At the DFT (PBEsol) level, ordered SnHf<sub>0.5</sub>Ti<sub>0.5</sub>O<sub>3</sub> [Amm2, orthorhombic] (on the lattice of Pb2HfTiO6) (remark: without LO-TO splitting) shows a maximum zone-center phonon frequency (no LO-TO splitting) of 705 cm⁻¹. According to DFT (PBE), Sn<sub>2</sub>ZrGeSi<sub>2</sub>N<sub>8</sub> [Pm, monoclinic] (-4.5% uniaxial strain along [001]) has a distance from germanium to the furthest atom in its first coordination sphere of 1.903 Å and a ⟨ε<sub>⊥</sub>⟩ of 1.246 %. According to PBE+U, CrRhBa<sub>2</sub>O<sub>5</sub> [Fmmm, orthorhombic] has a highest spin magnetic moment among all atomic sites of 2.880 μ_B. According to Stillinger-Weber (force field), ordered Cd<sub>0.2</sub>Hg<sub>0.8</sub>S [I-4m2, tetragonal] (remark: without LO-TO splitting) has a maximum zone-center phonon frequency (no LO-TO splitting) of 365 cm⁻¹. According to r2SCAN meta-GGA, ordered YSc<sub>0.5</sub>In<sub>0.5</sub>N<sub>2</sub> [Cm, monoclinic] (+1% biaxial strain in the (001) plane) has a static k value of 64.7. At the DFT-LDA level, HgBr [I4/mmm, tetragonal] (on the lattice of HgI) shows a calculated band gap E<sub>g</sub> of 2.23 eV. At the SCAN level, Ti3MoN4 [Cmmm] shows a DOS within ~0.2 eV of E<sub>F</sub> of 0.394 states/eV per atom. According to DFT (PBEsol), Ta3Sn [P63/mmc] has a DOS within ~0.2 eV of E<sub>F</sub> of 1.093 states/eV per atom. At the DFT (PBE) level, Al<sub>6</sub>Se<sub>7</sub> [P2<sub>1</sub>/m, monoclinic] shows an a-axis length of 8.881 Å, a b-axis lattice constant of 3.824 Å, a c-axis lattice parameter of 16.87 Å, a crystallographic density D<sub>x</sub> of 4.208 g/cm^3, a mean nearest-neighbour distance of 2.548 Å and an interaxial angle β in the conventional cell of 100.2 °. At the HSE06@PBE level, CO2 [C2221] shows a calculated E<sub>g</sub>^dir of 9.383 eV. At the PET-OMAD-S (machine-learned potential) level, BiInS [P3m1, trigonal] (remark: without LO-TO splitting) shows a maximum zone-center phonon frequency (no LO-TO splitting) of 253 cm⁻¹. According to DFT (PBEsol), PdNiSi<sub>2</sub> [P2<sub>1</sub>, monoclinic] has a mean atomic volume of 12.6 Å^3/atom. At the rSCAN level, SnHfO<sub>4</sub> [Cmmm, orthorhombic] (-2% uniaxial strain along [010]) shows a conduction-band effective mass of 0.36 m0. According to DFT (PBEsol), LuLaO<sub>3</sub> [P2<sub>1</sub>/m, monoclinic] (+1.2% biaxial strain in the (100) plane) has a distance from oxygen to the furthest atom in its first coordination sphere of 2.609 Å and a lattice strain Δd/d<sub>0</sub> of the (100) planes of -1.329 %. According to PET-MAD-S 1.6 (machine-learned potential), In<sub>3</sub>Lu [Pm-3m, cubic] has a mean atomic volume of 23.4 Å^3/atom. In the lab, it shows a volume of 23.59 Å³/atom (diffraction). According to PET-OMat-S (machine-learned potential), ZnTa<sub>2</sub>Si [Pmmm, orthorhombic] (on the lattice of Ta2ZnGe) (remark: without LO-TO splitting) has a maximum zone-center phonon frequency (no LO-TO splitting) of 280 cm⁻¹. According to DFT (PBEsol), Ni<sub>5</sub>Ir<sub>2</sub>CoSi<sub>8</sub> [Pm, monoclinic] has a DOS within ~0.4 eV of E<sub>F</sub> of 0.300 states/eV per atom. According to HSE06 hybrid DFT, ordered Hf<sub>0.75</sub>Ti<sub>0.25</sub>O<sub>2</sub> [Pmm2, orthorhombic] has a calculated band gap E<sub>g</sub> of 4.07 eV. At the revPBE level, MnS [R-3m, rhombohedral] shows a net magnetic moment μ of 0.00 Bohr magnetons per atom. According to DFT-LDA, a sheet of GaTe has an ionisation energy of 5.53 eV. At the PET-MAD-S 1.6 (machine-learned potential) level, La<sub>3</sub>Si<sub>7</sub> [Cmmm, orthorhombic] shows a ΔE<sub>f</sub> of -0.36 eV per atom. According to PET-MAD-S 1.6 (machine-learned potential), Ta<sub>2</sub>O<sub>5</sub> [Cmmm, orthorhombic] (-1.2% biaxial strain in the (001) plane) has a mean atomic volume of 13.5 Å^3/atom. Experimentally, unstrained Ta2O5 (Pmmm) has a volume of 12.73 Å³/atom (diffraction). At the r2SCAN meta-GGA level, PbTi2NbO6 [P4/mmm] shows a net magnetic moment μ of 0.28 Bohr magnetons per atom. At the DFT (PBEsol) level, Cu<sub>5</sub>Ca [P6/mmm, hexagonal] shows a crystallographic density D<sub>x</sub> of 6.835 g/cm^3, a mean nearest-neighbour distance of 2.535 Å, an a-axis length of 5.022 Å, a c-axis lattice parameter of 3.980 Å and a mean distance between the calcium site and the 18 closest atoms of 3.102 Å. As measured, it has a = 5.082, c = 4.078 Å. According to PBE+D3(BJ), SbScSeTe<sub>2</sub> [R3m, rhombohedral] has a ΔE<sub>f</sub> of -0.77 eV per atom. According to r2SCAN meta-GGA, tetragonal FeBiO<sub>3</sub> (remark: not the ground state; doubtful: it includes the strain energy of another functional's geometry) has a ΔE<sub>f</sub> of -1.47 eV per atom. At the PET-OMat-S (machine-learned potential) level, ZnBeSeTe [P3m1, trigonal] shows a ΔE<sub>f</sub> of -0.56 eV per atom. According to DFT (PBEsol), beta-Sn [I4<sub>1</sub>/amd, tetragonal] (+0.5% biaxial strain in the (110) plane) has a DOS within ~0.2 eV of E<sub>F</sub> of 0.476 states/eV per atom, a Fermi velocity averaged over the Fermi surface of 12.75 10⁵ m/s, an energy relative to the unstrained structure of 0.427 meV/atom and an average in-plane stress (σ<sub>xx</sub> + σ<sub>yy</sub>)/2 (tensile > 0) of 0.504 GPa. At the PET-OMat-S (machine-learned potential) level, Ga<sub>4</sub>B<sub>3</sub>Sb<sub>7</sub> [R3m, rhombohedral] shows a ΔE<sub>f</sub> of 0.24 eV per atom. According to HSE06 hybrid DFT, TiZr3O8 [P2/m] (on the lattice of TiRu3O8) has a calculated E<sub>g</sub>^dir of 4.884 eV. According to DFT (PBEsol), AlInScN<sub>3</sub> [I4mm, tetragonal] (+1.5% biaxial strain in the (001) plane) has a mean atomic volume of 11.1 Å^3/atom. According to DFT (PBEsol), NbInO<sub>2</sub>Te<sub>2</sub> [P2<sub>1</sub>, monoclinic] (+1% uniaxial strain along [001]) has a mean atomic volume of 20.7 Å^3/atom.